DFT results

Hf3ZrS8 (P2/m) by HSE06@PBE -> computed bandgap 1.7 eV
AlBNP (No. 187) by LDA -> computed bandgap 0.5 eV
TiAl3-type VPt3 by GGA-PBEsol -> computed bandgap 0.0 eV
ordered YIn0.5Ga0.5O3 (No. 187), +3% biaxial strain in the (0001) plane by GGA-PBE -> computed bandgap 2.4 eV
ordered AlP0.25As0.75 (No. 25), +0.75% biaxial strain in the (001) plane by RPBE -> computed bandgap 1.5 eV
SiC (P63/mmc), +1% uniaxial strain along [11-20] by r²SCAN -> computed bandgap 0.0 eV [expt.: unstrained SiC (4H polytype, P63mc): band gap = 3.26 eV]
GaB2P3 (No. 36), +2.4% biaxial strain in the (100) plane by GGA-PBE (remark: doubtful: the gap is so narrow that the bands may be crossed or inverted) -> computed bandgap 0.1 eV
B2 NiGa (Pm-3m) by PBE+SOC -> computed bandgap 0.0 eV
potassium gallium fluoride KGaF4 (No. 119) by GW (G0W0 from PBE) -> computed bandgap 9.4 eV
alpha-Si3N4 by HSE06@PBE -> computed bandgap 6.1 eV [expt.: optical gap = 5.6 eV (powder, diffuse reflectance edge)]
calcium chromium sulfide CaCr4S8 (No. 166), no spin by r²SCAN -> computed bandgap 0.0 eV
titanium tantalum oxide TiTaO4 (No. 65), on the lattice of TiVO4 by GGA-PBEsol -> computed bandgap 0.0 eV
cubic LaScO3 by GGA-PBEsol -> computed bandgap 2.7 eV [expt.: LaScO3 (Pnma): band gap = 6.0 eV (onset of optical conductivity)]
Y-Co-Ni compound YCo4Ni (No. 187), +4.5% shear strain between [11-20] and [0001] by GGA-PBE -> computed bandgap 0.0 eV
ordered Zn0.5Hg0.5Se0.5Te0.5 (No. 160) by HSE -> computed bandgap 0.3 eV
PbGeP2 (No. 156), -3.6% biaxial strain in the (0001) plane, other dimensions held by PBE+D3(BJ) -> computed bandgap 0.0 eV
titanium oxide TiO2 (No. 180), -1.5% biaxial strain in the (11-20) plane by revPBE -> computed bandgap 3.5 eV [expt.: unstrained TiO2 (anatase, I41/amd): band gap = 3.2 eV]
platinum nickel germanide PtNiGe3 (No. 156) by AM05 -> computed bandgap 0.0 eV
Ni2FeClBr5 (P3m1) by LDA -> computed bandgap 0.0 eV
Ca2SSe (P-6m2) by HSE -> computed bandgap 3.6 eV
Hg-In compound HgIn (No. 166), on the lattice of TlIn by MS2 -> computed bandgap 0.0 eV [expt.: unstrained HgIn (R-3m): band gap = 0 eV (a metal, no gap)]
KNa2BN2 (I4/mmm) by LDA -> computed bandgap 2.1 eV
delta-CsPbI3 (Pnma) by GGA-PBEsol -> computed bandgap 2.4 eV
Al2Ga2PSb3 (Amm2), at 0.5 GPa by PW91 (remark: doubtful: the gap is so narrow that the bands may be crossed or inverted) -> computed bandgap 0.1 eV